Computed values

In experiments on Rh2O3 (phase not stated), the formation enthalpy is -382.39 kJ/mol (298 K). rhombohedral Rh2O3 (R-3c) was studied in RPBE, where its formation energy equals -0.5 eV/atom.
When CsCuZrS3 (Cmcm) is measured, a = 3.781 Å (single crystal, 293 K, single-crystal X-ray diffraction, on the paper's own axes). orthorhombic CsCuZrS3 (Cmcm) was studied in r2SCAN0, where its lattice constant a equals 3.783 Å, its lattice constant b equals 15.459 Å and its lattice constant c equals 9.846 Å.
Experiment gives MnCr2S4 (Fd-3m) an ordered moment of 4.7 μB (for Mn, at 4.2 K, by neutron diffraction) and an ordered moment of 3 μB (powder, for Cr, 4.2 K, neutron diffraction). Within HSE06+D3, joegoldsteinite (MnCr2S4) (remark: D3 may have made this false) is found to have a spin moment of Mn of 4.23 μB and a spin moment of Cr of 2.90 μB.
Measurements on As2Te3 (C2/m) find a bulk modulus of 24 GPa (powder, high-pressure X-ray diffraction). Within vdW-DF3-opt2, α-As2Te3 is found to have a bulk modulus of 32 GPa.
Within r2SCANh, orthorhombic perovskite NdScO3 is found to have a bulk modulus of 178 GPa.
filled skutterudite CeFe4P12 (Im-3) was studied in GGA-PBE, where its elastic constant C33 equals 350 GPa, its elastic constant C44 equals 127 GPa and its elastic constant C66 equals 127 GPa.
Within vdW-DF-cx, NdAlGe (I41md) is found to have a formation energy of -0.7 eV/atom.
Yb-211 (BaYb2CuO5) was studied in HSEsol, where its theoretical band gap equals 3.0 eV.
When CrSi (P213) is measured, the formation enthalpy is -12.7 kcal/mol (298 K). Within DFT-LDA, cubic CrSi (P2_13) is found to have a formation energy of -0.4 eV/atom.
In the lab, MnF2 (P42/mnm) shows an ordered moment of 5 μB (rutile, for Mn). rutile MnF2 (P4_2/mnm) was studied in PBE+U, where its spin moment of Mn equals 4.28 μB.
Within r2SCAN+rVV10, ZrAu2 (I4/mmm) (remark: in its own antiferromagnetic order) is found to have a magnetic moment of 0.0 μB/atom.
Within revPBE, cubic Ti4Ni2O (Fd-3m) is found to have a formation energy of -1.0 eV/atom.